First-principles data

downeyite (O2Se) (-3% equibiaxial strain in (001)) was studied in MACE-MPA-0+D3(BJ) (machine-learned potential), where its E(ε) − E(0) equals 6.538 meV atom⁻¹ and its half-trace of the in-plane stress tensor (compression negative) equals -2.615 GPa.
BeHg2Te3 (Cmc2_1) was studied in PET-OMat-S+D3(BJ) (machine-learned potential), where its B0 equals 46 GPa.
Within r²SCAN, BaSn2Sr3Te6 (Cm) is found to have a mh* (harmonic average over directions) of 0.524 m_0, a Voigt–Reuss–Hill shear modulus of 20.79 GPa, a VRH-averaged elastic modulus E of 51.71 GPa, a highest Gamma-point phonon wavenumber of the calculated cell of 147.2 cm⁻¹, an energy relative to the composition-weighted average of Ba2SnTe3 and Sr2SnTe3 in their P-3m1 forms of 2.521 meV atom⁻¹ and a polycrystalline Poisson's ratio ν (Hill average) of 0.244.
LaY2HfO (P4/mmm) was studied in PBEsol+SOC, where its D(E) averaged from about 0.2 eV below to about 0.2 eV above EF equals 1.051 states/eV per atom.
Within Hartree-Fock+SOC, GaAlB2P4 (Amm2) is found to have a theoretical bandgap of 7.15 eV.
BiTi2V (P4/mmm) was studied in HSE06, where its D(E) averaged from about 0.2 eV below to about 0.2 eV above EF equals 0.681 states/eV per atom and its mean magnitude of the group velocity on the Fermi surface equals 3.721 10⁵ m/s.
Bi2ClInSe4 (C2/m) was studied in r²SCAN (remark: doubtful: it relaxed to a cell whose proportions differ from the given one's by over 8%), where its mean high-frequency relative permittivity equals 9.400 and its directionally averaged long-wavelength refractive index equals 3.066.
Within rSCAN, CGaW2 (R3m) is found to have a D(E) averaged from about 0.2 eV below to about 0.2 eV above EF of 0.589 states/eV per atom and a mean magnitude of the group velocity on the Fermi surface of 4.538 10⁵ m/s.
AgHfMgZr (P4mm) was studied in r2SCAN+SOC, where its formation energy from the elements equals -0.11 eV atom⁻¹.
WPt5 (P-62m) (at 3 GPa) was studied in PBEsol, where its theoretical bandgap equals 0.00 eV.
NbPt (Pmma) ([010]–[001] shear strain: +3.6%) was studied in rSCAN, where its D(E) averaged from about 0.2 eV below to about 0.2 eV above EF equals 0.855 states/eV per atom and its mean magnitude of the group velocity on the Fermi surface equals 4.094 10⁵ m/s.
Within BEEF-vdW, Ge3PtSr (I4mm) (+3.6% [001] uniaxial strain) is found to have a lowest Γ-point phonon frequency excluding acoustic modes (imaginary reported as negative) of 79.35 cm⁻¹.
Within HSE06, beta-SiZr (-1.2% [010] uniaxial strain) is found to have a theoretical bandgap of 0.00 eV. Experiment gives unstrained SiZr (phase not stated) a band gap of 0 eV (metallic, no gap).
Within PET-MAD-S 1.6 (machine-learned potential), AlSb (P4_2/mnm) is found to have an atomic volume of 30.9 Å³/atom. As measured, AlSb (F-43m) has a volume of 28.86 Å³/atom (diffraction).
Within r²SCAN, LiNbO3-type O3SnZn (R3c) is found to have a lowest Γ-point phonon frequency excluding acoustic modes (imaginary reported as negative) of 109.8 cm⁻¹, an orientation-averaged phonon thermal conductivity at 300 K of 8.262 W m-1 K-1, a 300 K lattice thermal conductivity (LTC) transverse to the c axis of 7.924 W m-1 K-1, a c-axis phonon thermal conductivity κph at T = 300 K of 8.937 W m-1 K-1 and an isotopically pure lattice thermal conductivity κ_pure at 300 K, averaged over x, y and z of 8.372 W m-1 K-1.
Within PBEsol, KRbTe (P4/nmm) is found to have a formation energy from the elements of -0.97 eV atom⁻¹.
Al6AsSb5 (Pmm2) was studied in rMS-RPBEl, where its formation energy from the elements equals -0.22 eV atom⁻¹.
NbTa4Ti (F-43m) (cell parameters taken from TiNbCr4) was studied in r²SCAN, where its average nearest-neighbour interatomic distance equals 2.566 Å and its Ta-site bond length averaged over the 6 nearest neighbours equals 2.428 Å.
Within r²SCAN, Li2MgN2Zn (R3m) ([11-20]–[1-100] shear strain: +1.5%) is found to have a low-frequency dielectric constant of 12.0.
Within PBEsol, Cd5S3SeTe (Imm2) (remark: doubtful) is found to have a mh* (harmonic average over directions) of 0.200 m_0.
Br2Cl4Cs2Se (I4/mmm) (-3% equibiaxial strain in (001)) was studied in r²SCAN, where its lowest Γ-point phonon frequency excluding acoustic modes (imaginary reported as negative) equals 40.58 cm⁻¹, its mean high-frequency relative permittivity equals 3.565, its directionally averaged long-wavelength refractive index equals 1.888 and its signed birefringence (nε − nω) equals 0.108.
TaNb3Mo4 (Pmmm) (+1.6% uniaxial strain along [010]) was studied in r2SCAN+SOC, where its D(E) averaged from about 0.2 eV below to about 0.2 eV above EF equals 0.595 states/eV per atom, its E(ε) − E(0) equals 2.407 meV atom⁻¹ and its applied uniaxial stress (σ > 0 for tension) equals 2.788 GPa.
Within BLYP, Ca2Rh3P (R-3m) is found to have a D(E) averaged from about 0.2 eV below to about 0.2 eV above EF of 0.541 states/eV per atom.
Within EAM (force field), L12 PbPt3 (remark: without LO-TO splitting) is found to have a highest phonon wavenumber at q = 0 (without LO–TO splitting) of 132 cm⁻¹.
CrNi8V (P4/m) was studied in HSE06, where its D(E) averaged from about 0.4 eV below to about 0.4 eV above EF equals 0.654 states/eV per atom, its Voigt–Reuss–Hill shear modulus equals 86.81 GPa, its VRH-averaged elastic modulus E equals 231.8 GPa, its highest Gamma-point phonon wavenumber of the calculated cell equals 281.7 cm⁻¹, its energy relative to the composition-weighted average of VNi4 and CrNi4 in their I4/m forms equals -5.443 meV atom⁻¹ and its polycrystalline Poisson's ratio ν (Hill average) equals 0.335.
CuNbNiTa (P4mm) was studied in PET-OMat-S (machine-learned potential), where its formation energy from the elements equals -0.04 eV atom⁻¹.
Within BLYP+D3, alpha-O (C2/m) (at 3 GPa) is found to have an atomic volume of 13.8 Å³/atom.
Within SevenNet-0 (machine-learned potential), K2Nb5O16Ta (P1) is found to have a B0 of 81 GPa.
Within PBEsol, Cr2Ge2STe3 (R3m) is found to have a D(E) averaged from about 0.2 eV below to about 0.2 eV above EF of 0.295 states/eV per atom, a spin polarization ratio near the Fermi energy of 98.68 % and a maximum site-projected spin moment of 3.684 μB.
BiCa2O6Sb (R3) was studied in G0W0+BSE, where its EB of the lowest-lying direct exciton equals 0.485 eV, its lowest dipole-allowed exciton energy equals 3.578 eV and its BSE refractive index at 589 nm equals 2.240.
PSe4Y (P-1) was studied in TASK, where its me* equals 0.87 m_0.
Within PBEsol, Mo4Ni3 (P6/mmm) is found to have a formation energy from the elements of -0.01 eV atom⁻¹.